DFT results

Within r2SCAN, CrRh6Ir [P4/mmm] is found to have an average Bader volume per Cr atom of 9.7 Å^3, an average Bader volume per Rh atom of 14.1 Å^3 and an average Bader volume per Ir atom of 15.2 Å^3.

C6H5Cl2NaO4S [P21/c] was studied in r2SCAN+rVV10, where its volume equals 12.4 A^3/atom. Experimentally, it has a volume of 12.75 Å³/atom (100 K, diffraction).

PdAuZn6 [C2/m] was studied in r2SCAN, where its Fermi-level density of states g(E_F) in the presence of SOC equals 0.23 per eV per atom.

Within HSE06, La2Pd4BiSb3 [P-4m2] is found to have a calculated bandgap energy of 0.00 eV.

Within r2SCAN, CaSc4Zn5 [P4/mmm] is found to have an elastic stiffness constant C11 of 106 GPa, an elastic stiffness constant C12 of 52.4 GPa, an elastic stiffness constant C13 of 51.0 GPa, an elastic stiffness constant C33 of 110 GPa, an elastic stiffness constant C44 of 60.2 GPa and an elastic stiffness constant C66 of 68.3 GPa.

Rb2H2Te [C2/c] was studied in r2SCAN+rVV10, where its mean net atomic charge of Rb from Bader analysis equals 0.77 e, its mean net atomic charge of H from Bader analysis equals -0.03 e and its mean net atomic charge of Te from Bader analysis equals -1.48 e.

Within r2SCAN+rVV10, CuAu2F8 [P-1] is found to have a calculated bandgap energy of 1.02 eV.

Within HSE06, Ta2Te3S [P-6m2] is found to have a calculated bandgap energy of 0.00 eV.